Within an optimally tuned hybrid with spin-orbit coupling, Mg2GaSbO6 (R3) is found to have a computed E$_{gap}$ of 6.15 eV.

Within HSE06, Ba3V2O8 (R-3m) is found to have a computed E$_{gap}$ of 5.40 eV. Measurements on Ba3V2O8 (R-3m) find a band gap of 3.8 eV (powder, diffuse reflectance).

Within HSE06, tetragonal rubidium indium telluride (RbInTe$_{2}$) (#140) is found to have a computed E$_{gap}$ of 1.89 eV.

tau-boride Co$_{21}$Hf$_{2}$B$_{6}$ was studied in r2SCAN, where its computed E$_{gap}$ equals 0.00 eV.

cubic ordered Mg$_{0.25}$Cd$_{0.75}$Se (#215) was studied in HSE06, where its computed E$_{gap}$ equals 1.98 eV.

Within HSE06, cubic Cs$_{2}$GeF$_{6}$ (#225) is found to have a computed E$_{gap}$ of 8.75 eV.

Within r²SCAN+rVV10, SrNi2Si (P63/mmc) is found to have a computed E$_{gap}$ of 0.00 eV.

Within HSE06, rhombohedral gallium sulfide (GaS) (#166) is found to have a computed E$_{gap}$ of 2.41 eV. Experimentally, GaS (3-layer polytype, R-3m) has a band gap of 2.55 eV (film, room-temperature photoluminescence).

Within r²SCAN+rVV10, orthorhombic yttrium selenide (YSe$_{5}$) (#63) is found to have a computed E$_{gap}$ of 0.00 eV.

Within HSE06, monoclinic WLaBO$_{6}$ (#4) is found to have a computed E$_{gap}$ of 5.58 eV.

rhombohedral Ga$_{4}$HgP$_{4}$Se (#160) was studied in HSE06, where its computed E$_{gap}$ equals 1.70 eV.

Within r2SCAN, hexagonal Li-Ni-Al compound Li$_{3}$Ni$_{2}$Al$_{3}$ (#189) is found to have a computed E$_{gap}$ of 0.00 eV.

monoclinic GePN$_{3}$ (#4) was studied in HSE06, where its computed E$_{gap}$ equals 5.49 eV.

Na2SiS3 (Cmc21) was studied in HSE06, where its computed E$_{gap}$ equals 4.19 eV.

orthorhombic Ca$_{2}$GeS$_{4}$ (#62) was studied in r²SCAN+rVV10, where its computed E$_{gap}$ equals 2.95 eV.

Within r²SCAN+U, MgNi2W3O12 (P2/c) is found to have a computed E$_{gap}$ of 3.17 eV.

orthorhombic magnesium gallium tin nitride (MgGa$_{2}$SnN$_{4}$) (#31) was studied in evGW0, where its computed E$_{gap}$ equals 2.96 eV.

rhombohedral barium palladium oxide (Ba$_{4}$PdO$_{6}$) (#167) was studied in r2SCAN, where its computed E$_{gap}$ equals 1.66 eV.

Within HSE06, monoclinic potassium niobium oxide (KNb$_{3}$O$_{8}$) (#11) is found to have a computed E$_{gap}$ of 4.19 eV. When KNb3O8 (Cmcm) is measured, the optical gap is 3.06 eV (solid-state synthesis, photocatalyst powder).

Within vdW-DF3-opt2, BiMoO4 (Cmcm) is found to have a computed E$_{gap}$ of 0.00 eV.

Within HSE06, LiGaSe2 (Pna21) is found to have a computed E$_{gap}$ of 3.26 eV. As measured, it has a band gap of 3.66 eV (at 80 K, from the optical absorption edge, on a single crystal).

CaLu2Co9 (R-3m) was studied in r2SCAN, where its computed E$_{gap}$ equals 0.00 eV.

Within DD-r²SCANH with spin-orbit coupling, tetragonal Ba$_{5}$As$_{2}$O$_{2}$ (#123) is found to have a computed E$_{gap}$ of 1.28 eV.

monoclinic MgLaSrSbO$_{6}$ (#7) was studied in HSE06, where its computed E$_{gap}$ equals 5.45 eV.

Within r²SCAN+rVV10, monoclinic Sc$_{5}$SbTe$_{5}$ (#12) is found to have a computed E$_{gap}$ of 0.00 eV.

Within HSE06, tetragonal ordered Cd$_{0.8}$Zn$_{0.2}$Te (#82) is found to have a computed E$_{gap}$ of 1.61 eV. Experimentally, Cd0.8Zn0.2Te (alloy, F-43m) has an optical gap of 1.57 eV (300 K, transmission cut-on energy, optical transmission).

Within DD-r²SCANH with spin-orbit coupling, rhombohedral ordered Ga$_{0.5}$Al$_{0.5}$Sb (#160) is found to have a computed E$_{gap}$ of 0.78 eV.

Within r²SCAN+rVV10, Y2PdSe (R-3m) is found to have a computed E$_{gap}$ of 0.00 eV.

Within HSE06, chalcopyrite ZnSiAs$_{2}$ is found to have a computed E$_{gap}$ of 1.75 eV. In experiments on it, the band gap is 1.7 eV (chalcopyrite, 298 K).

inverse spinel SnCd$_{2}$O$_{4}$ (#74) was studied in HSE06, where its computed E$_{gap}$ equals 1.88 eV.

Within HSE06, tetragonal ZnNa$_{2}$SiTe$_{4}$ (#121) is found to have a computed E$_{gap}$ of 1.13 eV.

H-LaBO$_{3}$ was studied in HSE06, where its computed E$_{gap}$ equals 6.25 eV.